Simulation summary

Compound; Symmetry; System; Theory; Remark; Result; experimental value
bismuth oxyselenide; I4/mmm, #139; +1.5% uniaxial strain along [100], other dimensions held; LAK; doubtful: the result may have an error that comes from the set-up or the analysis; electron effective mass 0.19 m_e; unstrained Bi2O2Se (body-centred tetragonal, I4/mmm): electron mass = 0.14 m_e (single crystal, in the basal plane, 10 K, ARPES)
MgGe2O5; Cmcm; -; rigid-ion Morse (force field); -; lowest optical phonon at the zone centre (negative if imaginary) 104.4 cm⁻¹; -
Ge₅Si₄C; Imm2, #44; -; r2SCAN; -; density of states within about 0.2 eV of the Fermi level 0.037 states/eV per atom; -
Al₂GaP₂As; I4mm, #107; +1.5% biaxial strain in the (110) plane; MS-PBEl; doubtful: the cell may not be fully relaxed; "density of states within about 0.2 eV of the Fermi level 0.399 states/eV per atom; energy relative to the unstrained cell 5.958 meV/atom"; -
Ba₂CoUO₆; Fm3̄m, #225; -; optB88-vdW+U; -; magnetic moment 0.30 μB/atom; -
1T''-VTe2; C2/m; -; rev-vdW-DF2; -; "lattice constant a 14.30 Å; lattice constant b 3.570 Å; lattice constant c 9.121 Å; density 7.005 g/cm³; mean distance to the nearest neighbour 2.630 Å; β of the conventional cell 110.7 °"; -
Sc₂TiZnN; P4/mmm, #123; -4.5% uniaxial strain along [001], other dimensions held; PBEsol; -; computed band gap 0.00 eV; -
Ti₂FeCu₉; P4/mmm, #123; -; optPBE-vdW; -; "density of states within about 0.4 eV of the Fermi level 1.283 states/eV per atom; spin polarisation near the Fermi level -17.71 %; largest spin moment on one atom 2.549 μB"; -
TiMoAl₆; Cmme, #67; at 8 GPa; r2SCAN; -; density of states within about 0.4 eV of the Fermi level 0.240 states/eV per atom; -
RbBrI₆; R3̄m, #166; -; PBEsol; -; elastic Debye temperature 93.24 K; -
carbon disulphide; P4₂/mnm, #136; -; LDA; doubtful; hole mass (harmonic mean over directions) 0.935 m_e; -
MnFe₄Co₄Ni; P4mm, #99; -; PBEsol; -; largest spin moment on one atom 2.296 μB; -